Simulation summary

Rb2AgRhH6 (P-3m1), -4.5% biaxial strain in the (0001) plane by r2SCAN+D3(BJ)-ATM (remark: without LO-TO splitting) => top optical phonon 1855 cm-1
ScAuGaAl4 (P4/mmm) by revTPSS => energy of formation -0.3 eV/atom
ZnCd2Mg2S5 (Imm2) by PET-MAD-S 1.6 (machine-learned potential) => energy of formation -1.2 eV/atom
PdPtLa2P2 (P-6m2) by SevenNet-l3i5 (machine-learned potential) (remark: without LO-TO splitting) => top optical phonon 261 cm-1
MgSrSbH (P3m1) by DD-r2SCANH => theoretical smallest direct gap 3.138 eV
MnTi3Hf2 (R-3m) by optPBE-vdW => energy of formation -0.1 eV/atom
In2SSe2 (Imm2) by DFT (r2SCAN) => mean distance to the nearest neighbour 2.494 Å, lattice constant a 4.108 Å, lattice constant b 12.22 Å, mean distance from the In site to its 4 nearest neighbours 2.581 Å
Sc2SiTe (R-3m), (10-10)-plane biaxial strain: +2% by PET-OMat-S (machine-learned potential) => volume 24 Å³/atom
AlGaO3 (R32) by DFT (PBEsol) (remark: without LO-TO splitting) => top optical phonon 699 cm-1
Ti3SnH (Pm-3m) by optB88-vdW => density of states within about 0.2 eV of the Fermi level 1.257 states/eV per atom
Zn2SrTeO6 (R-3) by hybrid DFT (HSE06) (remark: without LO-TO splitting) => top optical phonon 707 cm-1
HgBeZn2S2Se2 (P2), +1.5% shear strain between [001] and [010] by DFT (r2SCAN) => theoretical smallest direct gap 1.534 eV
TiCu2Ag2Te4 (I-42m) by DFT (r2SCAN) => lowest optical phonon at the zone centre (negative if imaginary) 45.12 cm⁻¹
AgAuYSc (F-43m) by DFT (PBEsol) => density of states within about 0.2 eV of the Fermi level 0.739 states/eV per atom, mean Fermi velocity 3.926 10⁵ m/s, shear modulus (Hill average) 25.28 GPa, Young's modulus (Hill average) 69.60 GPa, elastic constant C11 125.2 GPa, elastic constant C12 78.38 GPa
6H-SiC (P63mc), (11-20)-plane biaxial strain: +3% by Vashishta (force field) => volume 11 Å³/atom; vs experiment: unstrained SiC (6-layer polytype, P63mc): volume 10.36 Å³/atom (diffraction)
GaAgSTe (Cc) by DFT (r2SCAN) => density 5.433 g/cm³, mean distance to the nearest neighbour 2.447 Å, lattice constant a 8.559 Å, lattice constant b 8.592 Å, lattice constant c 6.909 Å, β of the conventional cell 125.8 °
Cd4MgSe5 (I-4) by r2SCAN+D4 => volume 28 Å³/atom
PtIrFeV (Pmmm) by DFT (r2SCAN) (remark: doubtful) => bulk modulus 238 GPa
Hg2Cd2BeTe5 (P1) by PET-OMat-S (machine-learned potential) => transverse speed of sound in a polycrystal 1.611 km/s, elastic Debye temperature 166.8 K
CuIr7 (Fm-3m) by LAK => theoretical band gap 0.0 eV
CaZnP (C2/m) by HSE12s => lowest optical phonon at the zone centre (negative if imaginary) 124.3 cm⁻¹
rhombohedral TiBaO3, (10-10)-plane biaxial strain: +1% by DFT (PBEsol) => lowest optical phonon at the zone centre (negative if imaginary) 146.4 cm⁻¹, mean lattice thermal conductivity at 300 K 5.628 W/(m K), lattice thermal conductivity across the c axis at 300 K 5.803 W/(m K), lattice thermal conductivity along the c axis at 300 K 5.279 W/(m K), mean lattice thermal conductivity at 300 K with a single isotope of each element 5.648 W/(m K); vs experiment: unstrained TiBaO3 (P4mm): thermal conductivity 6.2 W/(m K) (300 K), thermal conductivity 5.5 W/(m K) (in the basal plane, 300 K, steady state), thermal conductivity 2.6 W/(m K) (single crystal, along c, 295 K, frequency-domain thermoreflectance)
CaZnVO4 (Imma) by r2SCAN+D3(BJ)-ATM => largest spin moment on one atom 0.786 μB
RbCs3Te2 (P-4m2) by DFT (PBEsol) => static permittivity 6
Nb6RuAu (Pm-3) by DFT (PBEsol) => bulk modulus 214 GPa
SnGe3C2 (Cm), at 2 GPa by DFT (r2SCAN) => theoretical band gap 0.0 eV
BiNbHf2 (P4/mmm) by AM05 => lowest optical phonon at the zone centre (negative if imaginary) 94.17 cm⁻¹
AlInSc2N4 (Cmmm), (100)-plane biaxial strain: -3% by PBEsol on HSE06 bands + spin-orbit coupling (remark: doubtful) => electron mobility at 300 K (in the strained plane, on average) 257.5 cm²/(V s)
CaBr2 (Fm-3m) by DFT (r2SCAN) => energy of formation -2.3 eV/atom; vs experiment: CaBr2 (Pnnm): formation enthalpy -675 kJ/mol (298 K)
Ta2Ge (I4/mmm) by HSEsol (remark: without LO-TO splitting) => top optical phonon 204 cm-1
HfSeH2 (R3m) by DFT (PBEsol) => shear modulus (Hill average) 76.63 GPa, Young's modulus (Hill average) 188.2 GPa, elastic constant C11 244.5 GPa, elastic constant C12 66.98 GPa, elastic constant C13 39.16 GPa, elastic constant C33 258.9 GPa
CaLa2Co2 (P2/m) by OFR2 => density of states within about 0.4 eV of the Fermi level 1.226 states/eV per atom